First-principles data

Hf2SnS2Se4 in P3m1 (+1% uniaxial strain along [11-20]) was studied in HSE06+D3(BJ), where its cell volume per atom equals 23.2 Å^3/atom.
Ir4Bi3SbP4 in P1 was studied in DFT (PBEsol), where its cell volume per atom equals 19.3 Å^3/atom.
Cs2MgH4 in I4/mmm (+2.4% biaxial strain in the (100) plane) was studied in MACE-MPA-0 (machine-learned potential), where its cell volume per atom equals 20.1 Å^3/atom. In the lab, unstrained Cs2MgH4 (Pnma) shows a volume of 23.59 Å³/atom (diffraction).
MgHfIrAl in F-43m was studied in hybrid DFT (HSE06), where its cell volume per atom equals 16.2 Å^3/atom.
MgY3N in Pm-3m (-1.5% biaxial strain in the (001) plane) was studied in optB86b-vdW, where its cell volume per atom equals 22.3 Å^3/atom.
boron monoselenide (BSe) in R-3m was studied in DFT (LDA), where its cell volume per atom equals 15.8 Å^3/atom.
Y2AuO2 in I4/mmm was studied in DFT (PBEsol), where its cell volume per atom equals 17.3 Å^3/atom.
Ca3SrTa2O9 in P63/m was studied in DFT (r2SCAN), where its cell volume per atom equals 14.8 Å^3/atom.
Within DFT (PBEsol), Mg3ZnO4 in Pmm2 (at 4 GPa) is found to have a cell volume per atom of 10.8 Å^3/atom.
Co4Ni2AlIn5 in I4/mmm was studied in HSEsol, where its cell volume per atom equals 13.8 Å^3/atom.
CsAuC2 in P4/mmm was studied in PBEsol+D3(BJ), where its cell volume per atom equals 27.8 Å^3/atom.
Within PET-OMAD-S (machine-learned potential), Sn4S2SeTe in Cm is found to have a cell volume per atom of 26.1 Å^3/atom.
Within DFT (r2SCAN), CaGa3Al in I4mm (at 4 GPa) is found to have a cell volume per atom of 19.1 Å^3/atom.
Within hybrid DFT (HSE06), Au2InAlS2Se2 in P1 is found to have a cell volume per atom of 25.1 Å^3/atom.
ScAl3N4 in Pm (+2% biaxial strain in the (100) plane) was studied in vdW-DF2, where its cell volume per atom equals 12.2 Å^3/atom.
HfTi2ZrN4 in P3m1 was studied in DFT (PBEsol), where its cell volume per atom equals 10.5 Å^3/atom.
Ga2Al2TeSe5 in Cm was studied in HSE06+D3(BJ), where its cell volume per atom equals 22.8 Å^3/atom.
Within DFT (PBEsol), GaAl2N3 in P63mc (-1% biaxial strain in the (0001) plane) is found to have a cell volume per atom of 10.6 Å^3/atom.
Ti3MoCu2 in P4/mmm was studied in DFT (r2SCAN), where its cell volume per atom equals 14.8 Å^3/atom.
V2Nb2CN in P3m1 was studied in DFT (PBEsol), where its cell volume per atom equals 12.1 Å^3/atom.
AgCu5 in P4/mmm (at 5 GPa) was studied in PET-MAD-S 1.6 (machine-learned potential), where its cell volume per atom equals 12.0 Å^3/atom.
Within DFT (r2SCAN), In2CS in P-4m2 is found to have a cell volume per atom of 20.8 Å^3/atom.
Ni2CuIn in P4/mmm was studied in DFT (r2SCAN), where its cell volume per atom equals 12.9 Å^3/atom.
Within LAK, Sc2ZnAg in Fm-3m is found to have a cell volume per atom of 20.3 Å^3/atom.
Within GAM, LaN2 in C2/c is found to have a cell volume per atom of 15.6 Å^3/atom.
K2GeSeTe in P21/m was studied in DFT (PBEsol), where its cell volume per atom equals 35.1 Å^3/atom.
Within DFT (PBEsol), CuGeP2 in I-42d (+1% biaxial strain in the (001) plane) is found to have a cell volume per atom of 18.5 Å^3/atom.
Within DFT (r2SCAN), AgCuC2 in C2/m is found to have a cell volume per atom of 11.6 Å^3/atom.
Ru3Al2Si in Cmmm was studied in DFT (r2SCAN), where its cell volume per atom equals 12.9 Å^3/atom.
Within SevenNet-l3i5 (machine-learned potential), BeZn3Te4 in P-4m2 is found to have a cell volume per atom of 28.0 Å^3/atom.
Within PET-OMat-S (machine-learned potential), Mo5Al in Cmmm is found to have a cell volume per atom of 15.6 Å^3/atom.
Ca2PbSnO6 in P21/c was studied in r2SCAN+rVV10, where its cell volume per atom equals 12.9 Å^3/atom.